Simulation summary

Formula, Symmetry, System, Functional, Result, experiment
kesterite ZnCu2SiS4, -, -, Boltzmann equation in r2SCAN+rVV10, "share of the lattice thermal conductivity that is tunnelling between modes at 300 K by the Boltzmann equation in r2SCAN 1.82 %; ratio of the best direction's lattice thermal conductivity to the worst's at 300 K by the Boltzmann equation in r2SCAN 1.01; lattice thermal conductivity in its worst direction at 300 K by the Boltzmann equation in r2SCAN 6.99 W/(m K); mean width of the phonons, as a share of their frequency, at 300 K by the Boltzmann equation in r2SCAN 2.63 %; mean lattice thermal conductivity at 300 K by the Boltzmann equation in r2SCAN 7.01 W/(m K)", -
Al2CoMn2B2, "Cmmm, #65", -, DFT (r2SCAN), bulk modulus 147 GPa, -
Ga3Fe13(001) slab, "Amm2, #38", -, DFT (r2SCAN), surface energy 2.07 J/m2, -
InAg3Sr2, "Cm, #8", -, DFT (r2SCAN), plasma energy in r2SCAN 3.36 eV; resistivity at 300 K of a square wire 8 nm wide in r2SCAN 38.1 μΩ cm; phonon-limited resistivity at 77 K by Ziman's formula in r2SCAN 9.71 μΩ cm; Drude lifetime of the electrons at 300 K 9.8 fs; rise of the phonon-limited resistivity with temperature at 300 K in r2SCAN 0.341 % per K; ratio of the highest to the lowest resistivity by direction in r2SCAN 2.33, -
BeCdS2, "Pna21, #33", -, "a model fitted to full electron-phonon transport (PBEsol, on bands fitted to HSE06's)", "best power factor with electrons, as a mean over directions, by a model fitted to full matrix elements 4.2 μW/(cm K²)", -
BaGeTeO6, "P312, #149", -, r2SCAN+rVV10, shear modulus 51 GPa; Young's modulus 132 GPa, -
LiNbO3-type PbZnO3, R3c, -, DFT (r2SCAN), shear modulus 58 GPa; Young's modulus 153 GPa, -
Ga2Zr2Mg, "P4/mbm, #127", -, linear response in r2SCAN, electron-phonon coupling λ 0.27, -
MgCu2O4, "I41/amd, #141", spin polarisation off, r2SCAN+U, density 4.57 g/cm³, -
TaZrN, "P4/nmm, #129", -, DFT (r2SCAN), density 10.95 g/cm³; energy above competing phases 33 meV/atom; cohesive energy 7.42 eV/atom; states at Fermi level 0.47 per eV per atom, -
YbMg2Bi2, P-3m1, -, hybrid DFT (HSE06), theoretical least direct gap 0.78 eV, "band gap 0.3 eV (powder, thermal gap from Arrhenius fit of intrinsic resistivity)"
Mn3Cu3Te8(01-15) slab, "R-3m, #166", -, DFT (r2SCAN), surface energy 0.31 J/m2, -
rock-salt TiN, Fm-3m, -, DFT (r2SCAN), "spread of the superconducting gap over the Fermi surface in r2SCAN, with any correction for spin-orbit coupling 36 %; London penetration depth without defects in r2SCAN, with any correction for spin-orbit coupling 33 nm; coherence length without defects in r2SCAN, with any correction for spin-orbit coupling 49 nm; product of λ and the phonons' mean square energy in r2SCAN, with any correction for spin-orbit coupling 1271 meV²; logarithmic mean energy of the phonons that couple in r2SCAN, with any correction for spin-orbit coupling 33.6 meV", -
Nb4NiBi2, I4/mcm, -, DFT (r2SCAN), magnetic moment 0.00 μB/atom, -
LiGaO2, Pna21, "gap: G0W0, wavelength: 589, thickness: 500", DFT (r2SCAN), theoretical Kane energy of the transition across the least direct gap 2.56 eV, -
Al2Ru, "I4/mmm, #139", -, DFT (r2SCAN), density 6.26 g/cm³; energy above competing phases 20 meV/atom; cohesive energy 5.24 eV/atom; states at Fermi level 0.04 per eV per atom, Al2Ru (Fddd): density 6.206 g/cm³ (X-ray)